PBEsol run on Ga2AuBi3 (P6/mmm) finished: mean atomic volume = 24.8 Å^3/atom
RPBE run on SrIn2P2 (P63/mmc) (remark: without LO-TO splitting) finished: maximum zone-center phonon frequency (no LO-TO splitting) = 266 cm⁻¹
SevenNet-l3i5 (machine-learned potential) run on AcH2 (Fm-3m), -2.25% uniaxial strain along [111] finished: strain energy = 0.876 meV per atom, tension-positive uniaxial stress = -0.901 GPa
TPSS run on A15 Nb3Si (remark: doubtful: it includes the strain energy of another functional's geometry) finished: ΔEf = -0.41 eV per atom
LDA run on BiSbS3, two-dimensional structure, uniaxial strain of -1.5% in the sheet plane, transverse to the shortest primitive vector (remark: doubtful) finished: VBM depth below vacuum = 5.96 eV
PBE run on Hf3Nb5C2N6 (Amm2), ε_biax = -1% in the (001) plane finished: mean atomic volume = 11.2 Å^3/atom
PBEsol run on Sc5AlN6 (C2/m) finished: avg. NN distance at the Al site (6 neighbors) = 2.150 Å
PBEsol run on PbSi2Ge3 (C222), ε_biax = +3% in the (010) plane, all other strains zero finished: D(E) averaged from about 0.4 eV below to about 0.4 eV above EF = 0.103 states/eV per atom
r2SCAN run on diamond cubic Si (Fd-3m) finished: Poisson's ratio (Hill) = 0.210, theoretical Vickers hardness (Hv, empirical model) = 10.48 GPa, longitudinal acoustic velocity (polycrystalline average) = 9.033 km/s, shear sound speed (polycrystalline) = 5.471 km/s, θD^el = 662.0 K; vs expt.: Poisson's ratio = 0.22 (polycrystal, polysilicon), Vickers hardness = 12 GPa, longitudinal speed of sound = 8.43 km/s (approximate, anisotropic), transverse speed of sound = 5.4 km/s, Debye temperature = 640 K (diamond, 300 K)
PBE run on GaAlNP (Pmm2) finished: cell parameter a = 3.510 Å, b lattice parameter = 3.576 Å, unit-cell parameter c = 4.951 Å, volumetric mass density = 3.786 g/cm^3, mean NN distance = 2.085 Å
PET-OMAD-S+D3(BJ) (machine-learned potential) run on Al4Te2SeS (P3m1) finished: mean atomic volume = 25.3 Å^3/atom
vdW-DF-C09 run on ordered Mg0.5Hg0.5Se (R3m), ε_biax = +1.6% in the (0001) plane finished: mean atomic volume = 28.3 Å^3/atom